tetragonal BCl (P42/nmc), P = 1 GPa; r2SCAN+D3(BJ); average volume per atom: 19.8 Å³ per atom [measured: BCl (P42/nmc) at ambient pressure: volume = 22.29 Å³/atom (diffraction)]
rhombohedral Mg2SnGeO6 (R3); TM (remark: doubtful: the cell isn't fully relaxed); E_form: -2.27 eV per atom
orthorhombic Ca3Ni2O5 (Immm); DFT (r2SCAN); E_form: -2.34 eV per atom
MnFe2Co3 (P4/mmm); DFT (r2SCAN); magnetic moment: 2.33 μB/atom
tetragonal CuO (P42/mmc); DFT (PBEsol); mass density: 6.191 g/cm^3; ⟨dNN⟩: 1.927 Å; cell length a: 2.895 Å; lattice parameter c: 5.090 Å; average Cu-site bond length (4 nearest neighbors): 1.927 Å [measured: CuO (tenorite, C2/c): density = 6.508 g/cm³ (299 K)]
monoclinic AsSb3Se4Te2 (Pm); r2SCAN+rVV10; average volume per atom: 28.3 Å³ per atom
VIrGa (I4mm); TM; average volume per atom: 13.7 Å³ per atom
InAl4As4Sb (I-4m2); DFT (PBEsol); c13: 49.12 GPa; c33: 92.89 GPa; c44: 43.52 GPa; νH: 0.276; theoretical Vickers hardness (Hv, empirical model): 5.115 GPa; polycrystalline P-wave velocity: 5.064 km s⁻¹